DFT results

Li2Se3Si in No. 44 by r2SCAN => ΔEf -1.0 eV atom⁻¹
Al2CuTi in No. 123 by PBEsol => elastic stiffness coefficient c13 89.66 GPa, elastic stiffness coefficient c33 191.1 GPa, elastic stiffness coefficient c44 103.2 GPa, ħω_p (directional average) 4.534 eV, free-carrier plasma energy in the ab plane 4.223 eV, intraband plasma energy for polarisation parallel to the c axis 5.101 eV
Cl6GeKLi in No. 216 by PBEsol (remark: without LO-TO splitting) => highest optical phonon frequency at Γ 325 cm^-1
θ-Al2O3 in C2/m, +1.6% uniaxial strain along [100] by PBEsol (remark: without LO-TO splitting) => highest optical phonon frequency at Γ 820 cm^-1 [lab value: unstrained Al2O3 (corundum, R-3c): highest zone-centre phonon 751 cm⁻¹ (ceramic, Raman backscattering)]